Calculated properties

B2 ZrRu [Pm-3m, no. 221] by r²SCAN -> volume per atom 17.3 Å³ per atom [experimental value: volume = 17.16 Å³/atom (diffraction)]
Cs2AgBiBr6 double perovskite, P = 3 GPa by vdW-DF2 -> volume per atom 35.5 Å³ per atom
ordered Sc0.5In0.5N [R3m, no. 160], +1.6% isotropic strain within the (0001) plane by PBE -> volume per atom 15.6 Å³ per atom
ordered Cd0.5Zn0.5Se [P-4m2, no. 115], P = 4 GPa by PBEsol+D3 -> volume per atom 23.0 Å³ per atom
ScYAlN3 [P3m1, no. 156] by PBEsol -> volume per atom 11.2 Å³ per atom
rutile ZnF2 by PBEsol -> volume per atom 11.6 Å³ per atom [experimental value: volume = 11.56 Å³/atom (diffraction)]
CaAl2C2 [P-3m1, no. 164] by LAK -> volume per atom 13.0 Å³ per atom
SnGeO4 [Cmmm] by PBEsol -> volume per atom 10.8 Å³ per atom
HfTi2C3 [P-3m1, no. 164] by AM05 -> volume per atom 10.7 Å³ per atom
D022 TaGa3, +1.2% isotropic strain within the (001) plane by PBE -> volume per atom 16.5 Å³ per atom [experimental value: unstrained TaGa3 (I4/mmm): volume = 16.05 Å³/atom (diffraction)]
1T-PdTe2, +1.6% isotropic strain within the (0001) plane by PBE -> volume per atom 25.6 Å³ per atom [experimental value: unstrained PdTe2 (P-3m1): volume = 23.90 Å³/atom (113 K, diffraction)]
ordered InSb0.5P0.5 [P-4m2, no. 115] by PBE+D3 -> volume per atom 30.8 Å³ per atom